Cs5F4Cl (space group C2/m, #12), shear strain of +1.12% between the [100] and [010] directions by r2SCAN → theoretical lowest direct band-gap energy E_dir 5.804 eV
Cs4Na2PAs (space group P-6m2, #187) by LDA → theoretical lowest direct band-gap energy E_dir 0.307 eV
CdHg3Te4 (space group P-4m2) by N12-SX → theoretical lowest direct band-gap energy E_dir 0.169 eV
NaAgTiF6 (space group P312, #149) by DD-RSH-CAM → theoretical lowest direct band-gap energy E_dir 8.631 eV
barium sulfide (space group R3m, #160) by DD-RSH-CAM → theoretical lowest direct band-gap energy E_dir 4.087 eV [lab value: BaS (NaCl structure, Fm-3m): smallest direct gap 3.94 eV (2 K, at X)]
La4Se3SCl4 (space group Pm, #6) by r2SCAN+D3(BJ) → theoretical lowest direct band-gap energy E_dir 1.777 eV
Rb3Al2GaBi3H3 (space group R3, #146), +2% [1-100] uniaxial strain by GW (G₀W₀@r2SCAN) → theoretical lowest direct band-gap energy E_dir 0.887 eV
pyrite-type magnesium peroxide, +3% [001] uniaxial strain by DD-r2SCANH → theoretical lowest direct band-gap energy E_dir 8.960 eV [lab value: MgO2 (Pa-3): optical gap 4.41 eV (nanostructure, UV-Vis absorption)]
SrZrO2S (space group P4mm, #99) by WC → theoretical lowest direct band-gap energy E_dir 3.324 eV
GaVO4 (space group I41/amd), at 6 GPa by PBE0+SOC → theoretical lowest direct band-gap energy E_dir 5.152 eV
Hg3Zn2Te5 (space group I-4m2, #119), -1.2% [001] uniaxial strain by r2SCAN → theoretical lowest direct band-gap energy E_dir 0.273 eV
K2AcYSe4 (space group P2/m, #10) by DSH → theoretical lowest direct band-gap energy E_dir 3.793 eV
FrBiN2 (space group Fd-3m, #227), using the FrNbN2 cell parameters by M08-SO → theoretical lowest direct band-gap energy E_dir 2.492 eV
trigonal selenium (space group P3121, #152), (10-10)-plane biaxial strain: -1% by EV93 → theoretical lowest direct band-gap energy E_dir 1.407 eV [lab value: unstrained Se (P3221): smallest direct gap 1.95 eV (at an unstated temperature)]
Si7C (space group I-42m, #121), P = 7.5 GPa by sX-LDA → theoretical lowest direct band-gap energy E_dir 0.565 eV
Mg2Sn2SSe3 (space group Pmm2) by WC → theoretical lowest direct band-gap energy E_dir 0.789 eV
InGa2AlO6 (space group R-3, #148) by TM → theoretical lowest direct band-gap energy E_dir 3.056 eV
Ag2LiGaF6 (space group Fm-3m, #225) by HSE06 → theoretical lowest direct band-gap energy E_dir 4.666 eV
Mg3Zn3S5Se (space group P3m1, #156) by r2SCAN+D3(BJ) → theoretical lowest direct band-gap energy E_dir 2.528 eV
LiInSeS (space group I212121, #24) by vdW-DF3-opt2 → theoretical lowest direct band-gap energy E_dir 1.764 eV
In2Ga3P5 (space group R3m, #160) by r2SCAN50 → theoretical lowest direct band-gap energy E_dir 4.035 eV [lab value: Ga0.6In0.4P (alloy, F-43m): optical gap 1.85 eV (continuous film 3-3.5 nm thick on GaP(111), ion-implanted and annealed, light absorption edge extrapolation)]
Ge3Si5 (space group R3m, #160), +1.6% strain along [0001], no Poisson relaxation by optPBE-vdW → theoretical lowest direct band-gap energy E_dir 0.663 eV
Be2Hg2STe3 (space group Pmm2), -2% biaxial strain in the (001) plane by HSE06 → theoretical lowest direct band-gap energy E_dir 0.875 eV, E_strain 4.932 meV per atom, average in-plane stress (tensile positive) -1.557 GPa
Tl2S (space group P-3m1) by r2SCAN-L → theoretical lowest direct band-gap energy E_dir 0.728 eV [lab value: Tl2S (R-3): band gap 1.0 eV (approximate)]
RbAgC2 (space group P4/mmm, #123) by PBE0 → theoretical lowest direct band-gap energy E_dir 4.548 eV
SiC (space group I212121), at 20 GPa by HSEsol (remark: doubtful: the k-points may have missed a band edge, or a crossing of bands) → theoretical lowest direct band-gap energy E_dir 0.218 eV [lab value: SiC (3C, F-43m) at ambient pressure: smallest direct gap 6.0 eV (298 K)]
MgPtO3 (space group Cmcm) by B3LYP → theoretical lowest direct band-gap energy E_dir 3.853 eV
indium monotelluride (space group R3m, #160) by DD-r2SCANH → theoretical lowest direct band-gap energy E_dir 1.199 eV [lab value: InTe (I4/mcm): band gap 0.22 eV (polycrystal, optical absorption)]
MgAl2Te4 (space group I-4, #82) by r2SCAN → theoretical lowest direct band-gap energy E_dir 2.696 eV
titanium orthosilicate (space group Cmmm, #65), using the SnSiO4 cell parameters by revPBE0 → theoretical lowest direct band-gap energy E_dir 3.352 eV
pyrite-type cadmium peroxide by HSE06 → theoretical lowest direct band-gap energy E_dir 3.089 eV
KNaTl2I4 (space group P2/m, #10), +3% [100] uniaxial strain by evGW@r2SCAN → theoretical lowest direct band-gap energy E_dir 4.821 eV